Simulation summary

Crystal	Symmetry	System	observed	Theory	Remark	Result
gaseous LaCl2⁺	-	singlet, cation of: lanthanum dichloride	-	ωB97X-D3(BJ)	-	harmonic wavenumber (mode 1 of 3 in ascending order) 81 cm-1; harmonic wavenumber (mode 2 of 3 in ascending order) 399 cm-1; harmonic wavenumber (mode 3 of 3 in ascending order) 400 cm-1
La2BiO2	I4/mmm	-	a = 4.084 Å (powder)	DFT-r2SCAN	-	lattice constant a 4.078 Å; lattice constant c 14.230 Å
Σ7 (321)[-111] symmetric tilt grain boundary in bcc Mo	-	-	-	DFT-r2SCAN	-	radius of the largest interstitial hole, to the nearest nucleus 2.08 Å
gaseous BH2(OSiMe3)	-	name: (trimethylsiloxy)borane	-	ωB97M-V without VV10//ωB97X-D3(BJ)	not checked against measurements	mean static electronic polarizability 12.0 Å³
gas-phase reaction ZrCl3(acac) → ZrCl2(acac) + Cl	-	acac: acetylacetonato	-	a collision-limit estimate on PBE0-D3(BJ)	not checked against measurements	log10 of an upper bound on the high-pressure rate constant in s⁻¹ (200 °C) -27.4; log10 of an upper bound on the high-pressure rate constant in s⁻¹ (300 °C) -19.7; log10 of an upper bound on the high-pressure rate constant in s⁻¹ (400 °C) -14.4
dissociative ionization of gaseous Si$_2$H$_5$(NiPr$_2$) by electron impact to give SiH$_2$(NiPr$_2$) + SiH$_3$⁺ + 2 e⁻	-	parent molecule: (diisopropylamino)disilane	-	B2GP-PLYP-D3(BJ)//ωB97X-D3(BJ)	not checked against measurements	thermochemical threshold energy at 0 K 11.10 eV
zinc-blende BP	F-43m	Sb on B's site, charge +1, 1 unpaired electron, no free-carrier scattering, 1e20 defects/cm³, 300 K, relaxation-time approximation	-	PBEsol (partly with r²SCAN force constants) + T-matrix and Boltzmann transport	the same calculation in r2SCAN missed its lab check on dopants that give free carriers; leaves out scattering by the defect's spin or reorientation; from a small supercell, whose images affect the defect strongly	phonon frequency (below which 50% of the heat is carried) 5.7 THz; phonon mean free path (below which 50% of the heat is carried) 110 nm
GaN:Ge (P63mc, [Ge] = 2.7×10²¹ cm⁻³, 6.25% of N sites)	-	periodic array of neutral dopants, at the undoped r2SCAN lattice, no spin-orbit coupling	-	TASK on r²SCAN geometries	not checked against measurements; the valence band edge is ill-defined	theoretical mean energy of the second-lowest minority-spin impurity band in the gap (above the valence band edge) 1.11 eV; theoretical bottom of the second-lowest minority-spin impurity band in the gap (above the valence band edge) 0.83 eV; theoretical top of the second-lowest minority-spin impurity band in the gap (above the valence band edge) 2.39 eV; filling of the second-lowest minority-spin impurity band in the gap 83 %; share on Ge of the second-lowest minority-spin impurity band in the gap 32 %; share on Ge's neighbors of the second-lowest minority-spin impurity band in the gap 27 %
cubic diamond (C)	-	Mn substitutional, charge +1, 2 unpaired electrons	-	HSE06 (partly with r²SCAN force constants) + T-matrix	not checked against measurements; leaves out scattering by the defect's spin or reorientation; from a small supercell, whose images affect the defect strongly	resonant phonon-scattering frequency 6.6 THz
amorphous InGaZnO$_4$ with an areal OH density of 6.9 groups/nm²	-	reaction O-H* + O-WF5* → (O)2WF4* + HF (later ligand exchange; following O-H* + WF6 → O-WF5* + HF; the grafted W is bonded to one O and one OH of the surface), 1.16 nm² cell	-	transition-state theory on RPBE//r²SCAN+rVV10	r2SCAN+rVV10 missed its lab check on barriers; one patch of a glass that a learned potential made	log10 of the rate constant of crossing the barrier in s⁻¹ (100 °C) 4.9; log10 of the rate constant of crossing the barrier in s⁻¹ (200 °C) 6.6; log10 of the rate constant of crossing the barrier in s⁻¹ (300 °C) 7.7; log10 of the rate constant of crossing the barrier in s⁻¹ (400 °C) 8.5
Zr	P6$_3$/mmc	La on Zr's site at the I2 stacking fault on (0001)	-	DFT-r2SCAN	this method missed its lab check	change in the fault energy per 1% of sites (estimated for a dilute random solution) -9.9 mJ/m²
reaction AlH3(N(CH3)3)* → AlH3* + N(CH3)3* on Al-terminated θ-CuAl2(001) precovered with 2.2 dmap per nm²	-	1.83 nm² cell, dmap: 1-dimethylamino-2-propoxide	-	optB88-vdW//rev-vdW-DF2	the same calculation in rev-vdW-DF2 missed its lab check on clean surfaces' barriers; the surface itself rearranges; no saddle, and the path may rise further	energy of the proposed path's top above the adsorbed reactant 0.22 eV; energy of the proposed path's top relative to the gas-phase reactant -0.80 eV
fluorinated m-HfO$_2$(001), 7.6 bridging F nm⁻², after an uptake of 5.7 HF nm⁻²	-	1.05 nm² cell	-	r²SCAN+rVV10	a rebuilt layer, which a real surface needn't reach; the starting surface has a lower form	mean Bader charge before the modification (surface O bonded to 1 H of the added atoms) -1.22 e; mean Bader charge after the modification (surface O bonded to 1 H of the added atoms) -1.27 e; mean length of the intact back bonds to Hf before the modification (surface O bonded to 1 H of the added atoms) 1.942 Å; mean length of the intact back bonds to Hf after the modification (surface O bonded to 1 H of the added atoms) 2.095 Å
HCOOH adsorbed on hydroxylated bixbyite Y$_2$O$_3$(111) with 3.1 × 10¹⁴ bridging OH per cm²	-	coverage 0.52 per nm², intact	-	HSE06-D3//r²SCAN+rVV10	not checked against measurements; at best metastable, as a reacted form is lower in r2SCAN+rVV10	adsorption energy (negative if bound) -1.53 eV
TaO$_2$	I4$_1$/a	-	volume 11.31 Å³/atom (diffraction)	rev-vdW-DF2	-	volume 11.8 Å³ per atom
a-InGaZnO (In:Ga:Zn = 1:1:2)	-	Ga atom (bonded to 4 O at 1.81 to 1.90 Å), defect-free, quenched sample 2	-	r²SCAN with semicore states	such values missed their lab check; a learned potential made the glass	quadrupole coupling C_Q of ⁷¹Ga -25.4 MHz